Computed values

With PBEsol+D3, we obtain for rhombohedral ZnAs2Te (R3m, #160) a V/N of 23.8 Å3/atom.

Calculations on monoclinic RbInP (C2/m, #12) with DFT-LDA yield a V/N of 27.1 Å3/atom.

Calculations on monoclinic PuGe2 (C2/c, #15) (under uniaxial strain of +1.5% in the [001] direction) with MACE-MPA-0 (machine-learned potential) yield a V/N of 21.8 Å3/atom. As measured, unstrained PuGe2 (I41/amd) has a volume of 19.36 Å³/atom (diffraction).

With GGA-PBEsol, we obtain for Sr3V2Se7 (I4/mmm) (at 3 GPa) a V/N of 23.3 Å3/atom.

With HSE06+D3, we obtain for trigonal Ga2TeSe (P-3m1, #164) (at 4 GPa) a V/N of 24.8 Å3/atom.

With HSE, we obtain for YPdAu4 (F-43m) a V/N of 19.1 Å3/atom.

With r²SCAN, we obtain for In2S2Te (Immm) a V/N of 27.4 Å3/atom.

With rVV10, we obtain for trigonal SnPt2S3Se3 (P3m1, #156) (biaxially strained by -0.8% in the (0001) plane) a V/N of 21.8 Å3/atom.